{"compound": "CdSSeZn", "space_group": "Pmn2_1", "method": "HISS", "computed min. direct gap [eV]": 2.661, "experiment": "Cd0.5Zn0.5S0.5Se0.5 (wurtzite, P63mc): band gap 2.43 eV (film, 300 K, optical transmission)"}
{"compound": "NiSc3Zn2", "space_group": "P4/mmm", "system": "(101) surface plane, film 12.3 angstroms in thickness", "method": "LDA", "electronic DOS in a window of about ±0.2 eV centered on the Fermi energy [states/eV per atom]": 0.846}